Calculated properties

Formula & Space group & Case & experiment & Theory & Calculated band gap E_g [eV] \\
\hline
(112̄0) AuLaO surface & R3̄m & 4.1 Å thick layer & - & r2SCAN & 1.56 \\
Hf2S3Se & P-3m1 & sheet, 1 layer & - & HSE06+D3 & 1.68 \\
(101̄0) Al₃Ca₃Ge₂Pd surface & P6̄2m & 18.0 Å thick layer & - & r2SCAN & 0.00 \\
Ni2AgIn2 & P3m1 & (11-20) surface, 4.3 Å film & - & HSE06 & 0.00 \\
16H polytype of CdI₂ & P6₃mc & ultrathin sheet, layer count 2 & bulk CdI2 (phase not stated): band gap = 3.1 eV (bulk) & HSE12s & 3.44 \\
NpO2 & Fm-3m & (110) surface, 9.4 Å film & NpO2 (Fm-3m): band gap = 2.85 eV (film, 295 K, optical absorption) & HISS & 3.52 \\
(110) La₅SnTe₄ surface & I4/m & 14.4 Å thick layer & - & PBEsol & 0.00 \\
MgCdHgS3 & - & (010) film, about 8 Å thick ({100} on the underlying tetragonal axes), with Te for the outermost S & - & HISS & 1.83 \\
(112̄0) CsF₆FeGa surface & P312 & 10.8 Å thick layer & - & PBEsol+DMFT & 4.42 \\
MoSeTe & Pnnm & sheet, 1 layer & - & HSEsol & 1.83 \\
SrCa2Zn2Ga2 & R-3m & - & - & HSE06 & 0.00 \\
Ga₂Ir & P6̄2m & - & - & r2SCAN+SOC & 0.00 \\
Mn2Ag2AlS6 & - & (010) film, about 10 Å thick (on the ordered crystal's own axes) & - & PBEsol & 0.00 \\
CaRhBi & Pnma & (100) surface, 10.9 Å film & - & r2SCAN+SOC & 0.00 \\
sphalerite-type CdSe & - & - & band gap = 1.7 eV (sphalerite, 300 K, direct) & r2SCAN & 1.02 \\
ordered In₀.₅Ga₀.₅S & C2/m & - & - & BEEF-vdW & 1.13 \\
RuPt4Pd3 & I4/mmm & (100) surface, 3.9 Å film & - & HSE06 & 0.00 \\
VRh & Cmmm & (100) surface, 8.6 Å film & - & HSE06 & 0.00 \\
LiScI4 & C2/m & - & - & sX-LDA & 2.31 \\
(001) Cu₄Hf₂Ni₃ surface & C2/m & 18.1 Å thick layer & - & HSE06 & 0.00 \\
Tc2P3 & - & (100) film, about 10 Å thick, with As for the outermost P & - & LDA & 0.00 \\
Nb6Mo5Co & Immm & (001) surface, 20.2 Å film & - & HSE06 & 0.00 \\
(100) Pd₅Te₂ surface & C2/m & 12.4 Å thick layer & - & HSE06 & 0.00 \\
(112̄0) CaNiSi₂ surface & P6₃/mmc & 3.8 Å thick layer & - & r2SCAN & 0.00 \\